Calculated properties

PBEsol predicts that Ni₅Fe [Cmmm] has a net magnetic moment μ of 0.96 μB per atom.
Experiment gives Co0.75Mn0.25 (alloy, Fm-3m) a saturation moment per atom of 0.5 μB (magnetisation). WC predicts that Co₃Mn [R3̄m] has a net magnetic moment μ of 1.81 μB per atom.
PBEsol predicts that IrCo5 [P-62m] (+1.2% shear strain between [1-100] and [0001]) has a net magnetic moment μ of 1.32 μB per atom.
PBEsol+SOC gives Co₂Ta [Fd3̄m] (on the lattice of PuCo2) a net magnetic moment μ of 0.29 μB per atom.